First-principles data

When rutile germanium(IV) oxide (-1% (001) biaxial strain) is calculated with HSE06@PBE, the computed band gap Eg is 3.5 eV. When unstrained GeO2 (rutile, P42/mnm) is measured, the band gap is 4.6 eV (single crystal, spectroscopic ellipsometry).
When intermetallic Ni2InBi in Pmm2 (external pressure of 4 GPa) is calculated with PET-OMAD-S (machine-learned potential), the average volume per atom is 17 Å^3/atom.
When HfTi2GeO8 in Pmmm is calculated with DFT-PBE, the ΔEf is -2.8 eV atom⁻¹.
We ran DFT-r2SCAN on Cu2AgSn in Fm-3m (+1.5% shear strain between [110] and [001]) and found that its ⟨dNN⟩ is 2.710 angstrom, its smallest first-neighbour distance of copper is 2.709 angstrom and its longest Cu bond length in the first coordination shell is 2.751 angstrom.
We ran DFT (LDA) on nickeline (NiAs) in P63/mmc (at 5 GPa) (remark: doubtful) and found that its mean carrier speed at the Fermi energy is 5.744 10⁵ m/s.
When Au3PS4 in Pmn21 (cell parameters taken from Ag3PS4) is calculated with DFT-PBEsol, the hole conductivity effective mass (directional harmonic mean) is 0.733 m_e.
When cesium lithium lanthanum chloride (Cs2LiLaCl6) in P4/mmm is calculated with DFT-PBE, the average volume per atom is 32 Å^3/atom.
We ran TPSS on Rh2NiCu2 in Immm and found that its density of electronic states g(E) within roughly 0.2 eV on either side of the Fermi level is 1.325 states/eV per atom.
When a two-dimensional structure of ZnGeBr6 is calculated with HSE06@PBE, the CBM depth below vacuum is 5.1 eV.
When LiLaRu2O6 in P4/mmm is calculated with SevenNet-l3i5 (machine-learned potential), the Hill shear modulus is 31.13 GPa, the isotropic Young's modulus in the Voigt–Reuss–Hill (VRH) scheme is 87.96 GPa, the C11 is 255.7 GPa, the C12 is 100.3 GPa, the C13 is 142.5 GPa and the C33 is 231.7 GPa.
When SnC3Si in R3m (at 4 GPa) is calculated with DFT (LDA), the average volume per atom is 11 Å^3/atom.
When InAlNAs in R3m (cell parameters taken from InGaNAs) is calculated with DFT-PBEsol, the density of electronic states g(E) within roughly 0.2 eV on either side of the Fermi level is 0.106 states/eV per atom.
We ran DFT-PBE on W6MoN7 in Cm (+0.5% uniaxial strain along [010]) and found that its density of electronic states g(E) within roughly 0.4 eV on either side of the Fermi level is 0.531 states/eV per atom, its elastic strain energy is 0.418 meV/atom and its longitudinal stress in uniaxial tension (+) or compression (−) is 2.559 GPa.
When GeBi3SbTe7 in P3m1 (-0.75% (0001) biaxial strain) is calculated with rVV10, the average volume per atom is 34 Å^3/atom.
We ran r²SCAN+D3(BJ) on WMo2ReS8 (tungsten molybdenum rhenium sulfide) in Pmm2 and found that its longest Re bond length in the first coordination shell is 2.401 angstrom.
When K2TaNbO6 in P4mm (+2% biaxial strain in the (001) plane) is calculated with DFT-PBEsol (remark: doubtful), the electron effective mass m* is 0.42 m_e.
We ran TPSS on wurtzite cadmium monosulfide (initialized in the wurtzite phase) and found that its computed lowest direct bandgap is 1.359 eV. Measurements on it find a band gap of 2.41 eV (wurtzite, direct).
When In4As3P in P-43m (+2.4% biaxial strain in the (001) plane, other dimensions held) is calculated with GFN1-xTB (tight binding), the lowest optical phonon frequency at Γ (imaginary shown as negative) is 36.32 cm⁻¹.
We ran DFT-PBE on intermetallic Pt6FeNi7 in P4/mmm and found that its density of electronic states g(E) within roughly 0.4 eV on either side of the Fermi level is 1.369 states/eV per atom, its spin polarization near EF is -4.84 % and its highest spin magnetic moment among all atomic sites is 2.896 μB.
We ran DFT-r2SCAN on Ruddlesden–Popper Ca3Mn2O7 in Cmc21 (-1.5% uniaxial deformation along [001]) and found that its cell parameter a is 19.49 angstrom, its unit-cell edge length b is 5.264 angstrom, its cell parameter along the c axis is 5.175 angstrom, its ρ is 4.281 g cm⁻³, its ⟨dNN⟩ is 1.992 angstrom and its smallest first-neighbour distance of manganese is 1.874 angstrom. Measurements on Ca3Mn2O7 (Ruddlesden-Popper n=2, polar orthorhombic A2_1am, Cmc21) find a = 5.242, b = 5.24, c = 19.354 Å (ceramic, 207 K, A2_1am setting, powder XRD, on the paper's own axes).
We ran DFT-HSE06 on Y2TaNbO8 (yttrium tantalum niobium oxide) in C2 (-0.75% uniaxial deformation along [001]) and found that its computed lowest direct bandgap is 5.483 eV.
We ran DFT-PBE on CoNi4Si10 (cobalt nickel silicide) in R-3m (-1.5% uniaxial deformation along [0001]) and found that its strain averaged over the two transverse directions is 0.393 %.
When LiPO2H2 in C2/m is calculated with PBE+D4, the ΔEf is -1.4 eV atom⁻¹.
When cubic calcium titanium trioxide is calculated with DFT-PBEsol, the lowest optical phonon frequency at Γ (imaginary shown as negative) is -143.2 cm⁻¹ and the ε∞ (isotropic average) is 6.286. In the lab, CaTiO3 (Pnma) shows an electronic permittivity of 5.7 (single crystal, infrared reflectivity fit).